First-principles data

CaPt₃O₆ (Immm, #71) by HSE -> calculated least direct gap 1.32 eV
MnPd₂F₆ (C2/m, #12) by r2SCANh -> calculated least direct gap 2.16 eV, density 5.13 g/cm³, energy above competing phases 50 meV/atom
ilmenite-type MgGeO3 (R-3) by HSE -> calculated least direct gap 6.15 eV, calculated band gap with spin-orbit coupling 6.00 eV, density 4.97 g/cm³, energy above competing phases 14 meV/atom; vs experimental value: density = 4.97 g/cm³ (ilmenite); MgGeO3 (Pbca): optical gap = 5.68 eV (polycrystal, 295 K, diffuse reflectance)
GeSeS (P2₁/c, #14) by HSE -> calculated least direct gap 2.67 eV
Zn5Ga12O2N14 (Pm) by HSE -> calculated least direct gap 1.90 eV
SiTe (R3m, #160) by HSE -> calculated least direct gap 0.37 eV
Li₆BeO₄ (P6₃mc, #186) by HSE -> calculated least direct gap 6.79 eV
ordered RbBr₀.₅Cl₂.₅ (P2₁/m, #11) by HSE -> calculated least direct gap 3.80 eV, calculated band gap with spin-orbit coupling 3.75 eV
NaBa₄Be₂Zr₂B₆O₁₈Cl₃ (P4₂nm, #102) by GGA-PBEsol -> calculated least direct gap 4.13 eV
Ba3Nb5O14N (Pc) by r2SCANh -> calculated least direct gap 3.81 eV, calculated band gap with spin-orbit coupling 3.31 eV, density 5.75 g/cm³, energy above competing phases 14 meV/atom
Ti₂Sn₃O₁₀ (Cmm2, #35) by HSE -> calculated least direct gap 3.65 eV, calculated band gap with spin-orbit coupling 3.65 eV, density 5.98 g/cm³, energy above competing phases 39 meV/atom
HgCd₃In₂As₂S₄ (Pm, #6) by HSE -> calculated least direct gap 0.70 eV, calculated band gap with spin-orbit coupling 0.69 eV, density 5.44 g/cm³, energy above competing phases 20 meV/atom
SrCaBr₂F₂ (P4mm, #99) by HSE -> calculated least direct gap 6.39 eV, calculated band gap with spin-orbit coupling 6.21 eV
Na₃Se₄ (P1, #1) by r2SCAN+rVV10 -> calculated least direct gap 1.37 eV
ZnIn₂SiSb₄ (I4̄2m, #121) by HSE06+D3 -> calculated least direct gap 0.99 eV, calculated band gap with spin-orbit coupling 0.75 eV, density 5.66 g/cm³, energy above competing phases 52 meV/atom
Cu6HfTaTe7I (R3m) by HSE -> calculated least direct gap 2.07 eV
Mg₂ZnN₂ (Ibca, #73) by HSE -> calculated least direct gap 2.06 eV
Mo₂CrSi₂B₆P₁₂ (C2, #5) by HSE -> calculated least direct gap 0.37 eV, density 3.42 g/cm³, energy above competing phases 304 meV/atom
Rb₂Sn₂S₃ (I2₁3, #199) by HSE -> calculated least direct gap 1.65 eV
NaGeTe₂ (P2/c, #13) by HSE -> calculated least direct gap 1.51 eV
YAsO₃ (P2₁/m, #11) by r2SCAN+rVV10 -> calculated least direct gap 3.08 eV
calcite-type AlBO₃ by HSE -> calculated least direct gap 8.08 eV
OsPtP4 (P21) by HSE -> calculated least direct gap 1.70 eV
NiCr₂O₇ (P2₁/c, #14) by r2SCAN+U -> calculated least direct gap 2.30 eV